Calculated properties

Crystal & Symmetry & Case & Theory & Mean atomic volume [Å3/atom] & measured \\
\hline
trigonal W$_{3}$Mo$_{5}$N$_{8}$ & No. 164 & - & CHGNet 0.3.0 (machine-learned potential) & 10 & - \\
orthorhombic Ca$_{4}$Bi$_{2}$PN & No. 38 & - & r2SCAN meta-GGA & 27 & - \\
W3S5Se & Cm & - & GFN1-xTB (tight binding) & 17 & - \\
tetragonal MgPbS$_{2}$ & No. 123 & - & GGA-PBE & 23 & - \\
CsNaCl2 & R-3m & +3% biaxial strain in the (0001) plane & PET-OMAD-S (machine-learned potential) & 31 & - \\
orthorhombic NbRu$_{3}$O$_{8}$ & No. 65 & - & MACE-MPA-0 (machine-learned potential) & 11 & - \\
trigonal In$_{2}$B$_{4}$N$_{5}$P & No. 156 & - & rev-vdW-DF2 & 11 & - \\
gray As & - & - & GGA-PBE & 23 & volume = 21.33 Å³/atom (78 K, diffraction) \\
monoclinic Pb$_{2}$Sn$_{2}$S$_{3}$Se & No. 8 & - & GGA-PBEsol & 25 & - \\
hexagonal Zr$_{5}$Sn$_{3}$ & No. 193 & - & MACE-MPA-0 (machine-learned potential) & 23 & - \\
monoclinic In$_{4}$S$_{3}$Se$_{3}$ & No. 10 & (001) in-plane biaxial strain of -1.5% & PBE+D3(BJ) & 24 & - \\
trigonal Ge$_{2}$BiAsTe$_{5}$ & No. 156 & ordered P3m1 structure with 10% unlike-atom pairs & rev-vdW-DF2 & 29 & - \\